Computed values

At the r²SCAN level, SrEuPt2Ge6 [Amm2] shows a total magnetic moment per atom of 0.69 μB per atom.
At the PET-OMAD-S (machine-learned potential) level, S₅Sn₄ [I4/m] ((110) in-plane biaxial strain of +2.4%) (remark: without LO-TO splitting) shows a maximum zone-center phonon frequency (no LO-TO splitting) of 210 cm-1.
At the r²SCAN level, Ag₂AsS₃ [Imm2] shows a calculated band gap of 0.00 eV.
At the r²SCAN level, Cd₄S₃Se [Pmm2] shows a lowest Γ-point phonon frequency excluding acoustic modes (imaginary reported as negative) of 41.07 cm-1 and a direction-averaged optical dielectric constant of 5.758.
According to HSE06, AlAs₂Ga₃Sb₂ [Pmm2] ((100) in-plane biaxial strain of +0.8%) has an average volume per atom of 26.2 Å3/atom.
According to r2SCAN+D3(BJ), HfZr4S3Se7 [P3m1] has a directional harmonic mean hole mass ⟨1/m_h*⟩⁻¹ of 0.300 m₀.
According to PBEsol, Al₆BaPt [P4/mmm] has a calculated band gap of 0.00 eV.
At the HSE06 level, 3R-CuO₂Y (+2% strain along [112̄0], no Poisson relaxation) shows a calculated lowest direct bandgap of 4.002 eV.
At the HSE06 level, Sc2NiSb [Amm2] shows a lowest Γ-point phonon frequency excluding acoustic modes (imaginary reported as negative) of 96.70 cm-1.
At the AM05 level, AlCuNi [Amm2] shows a density of electronic states g(E) within roughly 0.2 eV on either side of the Fermi level of 0.364 states/eV per atom.
According to r²SCAN, AgCa₂In [P4/mmm] has a unit-cell parameter a of 5.361 Å, a lattice constant c of 3.726 Å, a crystallographic density D_x of 4.697 g/cm³ and a mean nearest-neighbour distance of 3.264 Å.
At the r²SCAN level, Ba2ScO3 [Immm] (+0.75% uniaxial strain along [001]) shows an average volume per atom of 18.5 Å3/atom.
According to r2SCAN+rVV10, MgSe₂Sn [P6₃mc] (uniaxial [11̄00] strain of +0.8%) has a mean transverse normal strain of -0.290 %.
At the HSE06 level, CaN₄Si₂Zn [I4̄] shows a calculated band gap of 4.03 eV.
At the PET-OMAD-S (machine-learned potential) level, Ba₂Ge₃Rh₂Si₃ [C2] shows an average volume per atom of 19.8 Å3/atom.
As measured, LiO3Ta (trigonal, R3c) has a density of 7.45 g/cm³ (single crystal, 298 K). At the HSE06 level, LiO₃Ta [Pm3̄m] shows a crystallographic density D_x of 6.488 g/cm³, a mean nearest-neighbour distance of 2.124 Å, a unit-cell parameter a of 3.923 Å and an average Li-site bond length (12 nearest neighbors) of 2.774 Å.
At the HSE06 level, AgCl₄Cu₃ [I4̄2m] ((001) in-plane biaxial strain of -1.6%) shows a calculated band gap of 2.17 eV.
At the r²SCAN level, BaAg2Al3 [P6/mmm] shows a density of electronic states g(E) within roughly 0.2 eV on either side of the Fermi level of 0.342 states/eV per atom, a Drude plasma energy ħω_p averaged over directions of 5.114 eV, an in-plane Drude plasma frequency of 5.013 eV, an unscreened plasma frequency along c of 5.311 eV, a ⟨ρλ⟩ (orientational average) of 16.00 10⁻¹⁶ Ω m² and a (ρλ)_ab of 16.09 10⁻¹⁶ Ω m².
At the HISS level, Mg₅SSeTe₃ [R3m] shows a calculated lowest direct bandgap of 2.952 eV and a directional harmonic mean hole mass ⟨1/m_h*⟩⁻¹ of 0.558 m₀.
At the PBEsol level, GaNiRuSc [F4̄3m] shows a B_0 of 170 GPa.
At the vdW-DF3-opt2 level, CdMg₂S₂Se [Imm2] shows an E_form of -1.21 eV/atom.
According to r²SCAN, InGaAs2 [Cm] (+1.5% biaxial strain in the (001) plane, other dimensions held) has a mean nearest-neighbour distance of 2.529 Å, a minimum first-shell coordination distance d_min of In of 2.622 Å and a maximum first-shell In–neighbour separation r_max of 2.668 Å.
According to HSE06+D3, AgCNO [P2₁/m] (-4.5% strain along [100], no Poisson relaxation) has a lowest Γ-point phonon frequency excluding acoustic modes (imaginary reported as negative) of 40.29 cm-1.
As measured, MgO2 (Pa-3) has an optical gap of 4.41 eV (nanostructure, UV-Vis absorption). According to PBEsol+D3(BJ), cubic MgO₂ has a calculated lowest direct bandgap of 4.155 eV.
According to PBEsol, Ga₂Te₃ [I4₁md] ((001) in-plane biaxial strain of -1.5%) (remark: doubtful) has a low-frequency dielectric constant of 11.1.
At the HSE06 level, Au₂KNaS₂ [Amm2] shows a B_0 of 12 GPa.
According to PBEsol, Zr2CoSi2 [C2/m] (+0.8% uniaxial strain along [010]) has a calculated band gap of 0.00 eV.
According to PBEsol, AlGaN₃Sc [I4mm] ((110) in-plane biaxial strain of +4.5%) has an average volume per atom of 10.3 Å3/atom.
According to r2SCAN+D3(BJ)-ATM, Mo₂S₅Te₃Ti₂ [P3m1] (uniaxial [11̄00] strain of +0.75%) has an average volume per atom of 21.5 Å3/atom.
According to HSE06, HgTe₅Zn₄ [Imm2] has a calculated band gap of 1.60 eV.
At the optB88-vdW level, Cd3HgS2Se2 [R3m] shows an average volume per atom of 28.3 Å3/atom.
According to r²SCAN, Be₅Cu [F4̄3m] (using the Be₅Pd cell parameters) has a density of electronic states g(E) within roughly 0.2 eV on either side of the Fermi level of 0.154 states/eV per atom, a Drude plasma energy ħω_p averaged over directions of 6.156 eV and a ⟨ρλ⟩ (orientational average) of 12.23 10⁻¹⁶ Ω m².